Calculated properties

Task: estimate the HSE06@PBE result for N-phase NaNbO3.
Answer: computed largest energy gap near the Fermi level 4.641 eV and computed gap between the highest occupied and lowest unoccupied levels 4.641 eV
In the lab, NaNbO3 (Pbcm) shows a band gap of 3.48 eV.

Task: estimate the DFT-PBEsol result for Zn-site Al in ordered Cd0.5Zn0.5O in P3m1, No. 156 ((0001) biaxial strain ε_∥ = -2.4% (ordered-cell indexing), 1 of 9 sublattice sites).
Answer: a-axis lattice constant 3.292 Å, c-axis lattice parameter 5.758 Å, mean distance between the dopant and its 4 nearest neighbours 1.808 Å and volume change per atom -0.025 %

Task: estimate the PBEsol0 result for an atomically thin sheet of ordered Hf0.5Ti0.5SiTe4.
Answer: computed electronic band gap 1.82 eV

Task: estimate the r2SCAN+rVV10 result for ThAl2 in P6/mmm, No. 191.
Answer: enthalpy of formation -0.49 eV atom⁻¹
Experiment gives it a formation enthalpy of -140 kJ/mol, or -0.485 eV/atom (298 K, direct synthesis calorimetry).

Task: estimate the RPBE result for a (11-20)-oriented surface of wurtzite CuCl (5.6 Å thick layer).
Answer: electron affinity 3.24 eV

Task: estimate the revPBE result for a (100)-oriented surface of t-HfO2 (7.1 Å thick layer).
Answer: ionisation energy 5.53 eV

Q: What does PET-OMAD-S (machine-learned potential) give for zinc-blende AlP in F-43m, No. 216?
A: The maximum phonon frequency at Γ (simulation cell) is 431.4 cm^-1.

Q: What does DFT-PBE give for FeCoNi in I4mm?
A: The frequency of the lowest Γ-point optical mode (negative values denote imaginary frequencies) is 147.6 cm^-1.

Q: What does WC give for a (110)-oriented surface of zinc-blende BP (6.4 Å thick layer)?
A: The electron affinity is 5.18 eV.

Q: What does DFT-PBE give for ordered HfGe0.5Si0.5O4 in C2/m, No. 12?
A: The volume per atom is 10.8 Å³/atom.

Q: What does DFT-PBEsol give for a (110)-oriented surface of hafnon (HfSiO4) (7.0 Å thick layer)?
A: The nearest-neighbor distance averaged over all atoms is 1.721 Å, the z_max − z_min of the slab's atomic positions is 6.529 Å and the min. internuclear distance is 1.629 Å.

Task: estimate the DFT-r2SCAN result for ordered Si0.25Ge0.75 in P-4m2, No. 115.
Answer: volume per atom 22.0 Å³/atom

Q: What does rVV10 give for an atomically thin sheet of LiSbO2 in P4mm, No. 99 (N = 2 layers)?
A: The hole conductivity effective mass (directional harmonic mean) is 0.725 m_0.

Task: estimate the DFT (LDA) result for ordered ZnSe0.5S0.5 in P-4m2, No. 115.
Answer: volume per atom 20.1 Å³/atom

Q: What does DFT-PBE give for ordered Li2Se0.25S0.75 in Pm-3m, No. 221?
A: The hole conductivity effective mass (directional harmonic mean) is 0.690 m_0, the Hill shear modulus is 30.86 GPa, the modulus of elasticity (Hill average) is 73.18 GPa, the maximum phonon frequency at Γ (simulation cell) is 498.8 cm^-1, the energy of mixing ΔE_mix (reference states: Li2Se and Li2S, both in space group Fm-3m) is 5.285 meV/atom and the Hill-averaged Poisson ratio is 0.185.

Q: What does DFT-PBEsol give for a (0001)-oriented surface of omega-Ti (15.8 Å thick layer)?
A: The DOS within ~0.2 eV of E_F is 1.176 states/eV per atom.